When InGaN2 [R3m] is calculated with DFT-PBEsol, the calculated bandgap energy is 0.18 eV. Measurements on In0.5Ga0.5N (alloy, wurtzite, P63mc) find a band gap of 1.75 eV (film, 295 K, optical absorption).
We ran DFT-PBE on NaCrO2 [C2/m] and found that its calculated bandgap energy is 1.84 eV.
When Mn3SeTe2 [Imm2] is calculated with DFT-PBEsol, the calculated bandgap energy is 0.00 eV.
We ran DFT-PBE on an atomically thin sheet of ZrPtSe4 and found that its calculated bandgap energy is 0.21 eV.
We ran DFT (LDA) on MnS [Cmc21] (-0.75% uniaxial strain along [100]) and found that its calculated bandgap energy is 0.84 eV.
When ZrTiGe2 [R-3m] (+1.6% uniaxial strain along [0001], other dimensions held) is calculated with revTPSS, the calculated bandgap energy is 0.00 eV.
When Ba3ZrTi2O9 [P4/mmm] (-1% biaxial strain in the (001) plane) is calculated with DFT-PBE, the calculated bandgap energy is 1.83 eV.
When ZnSnO3 [Pca21] is calculated with vdW-DF2, the calculated bandgap energy is 0.81 eV. Experiment gives ZnSnO3 (phase not stated) a band gap of 3.5 eV (1e+20 carriers per cm³).
We ran DFT-HSE06 on PbHg2ZnTe4 [Pmm2] (+1% biaxial strain in the (001) plane, other dimensions held) and found that its calculated bandgap energy is 0.69 eV.
We ran PBE+D3(BJ) on LiInO2 [R-3m] (-0.75% uniaxial strain along [0001]) and found that its calculated bandgap energy is 2.18 eV. As measured, unstrained LiInO2 (tetragonal, I41/amd) has a band gap of 4.0 eV (powder, UV-vis diffuse reflectance).
When K2CaH2Br2 [P4/mmm] is calculated with HSE03, the calculated bandgap energy is 4.50 eV.
We ran HSE06@PBE on NaAgClBr [R3m] and found that its calculated bandgap energy is 3.62 eV.